{"formula": "Sc5Al2N7", "sg": "R-3m", "xc": "GGA-PBE", "volume per atom [Å^3/atom]": 10.7}
{"formula": "zincblende GaAs", "case": "+2% uniaxial strain along [110]", "xc": "RPBE", "volume per atom [Å^3/atom]": 25.4, "lab value": "unstrained GaAs (F-43m): volume 22.59 Å³/atom (diffraction)"}
{"formula": "cubic MgHgF3", "sg": "Pm-3m, #221", "xc": "MACE-MPA-0 (machine-learned potential)", "volume per atom [Å^3/atom]": 13.2}
{"formula": "monoclinic Co3Cu5", "sg": "P2/m, #10", "xc": "GGA-PBE", "volume per atom [Å^3/atom]": 11.6}
{"formula": "tetragonal Ba2NbPbO6", "sg": "P4/mmm, #123", "xc": "vdW-DF-C09", "volume per atom [Å^3/atom]": 15.4}
{"formula": "orthorhombic ZrTiO4", "sg": "Cmmm, #65", "xc": "GGA-PBEsol", "volume per atom [Å^3/atom]": 11.5}
{"formula": "rhombohedral Sb2SSeTe", "sg": "R3m, #160", "xc": "PET-MAD-S 1.6+D3(BJ) (machine-learned potential)", "volume per atom [Å^3/atom]": 27.8}
{"formula": "orthorhombic GdScO3", "sg": "Pnma, #62", "case": "-1.5% biaxial strain in the (001) plane", "xc": "rigid-ion Morse (force field)", "volume per atom [Å^3/atom]": 12.5, "lab value": "unstrained GdScO3 (Pnma): volume 12.47 Å³/atom (diffraction)"}
{"formula": "cubic CeO2", "xc": "GGA-PBE", "volume per atom [Å^3/atom]": 13.6, "lab value": "volume 13.18 Å³/atom (298 K, diffraction)"}
{"formula": "cubic Rh", "sg": "Fm-3m, #225", "xc": "PET-OMat-S (machine-learned potential)", "volume per atom [Å^3/atom]": 14.0, "lab value": "volume 13.75 Å³/atom (diffraction)"}
{"formula": "VCo2Sn", "sg": "Fm-3m", "xc": "GGA-PBE", "volume per atom [Å^3/atom]": 13.6, "lab value": "volume 13.46 Å³/atom (diffraction)"}
{"formula": "tetragonal InNaO", "sg": "P4/mmm, #123", "case": "-0.5% biaxial strain in the (001) plane", "xc": "GGA-PBEsol", "volume per atom [Å^3/atom]": 16.5}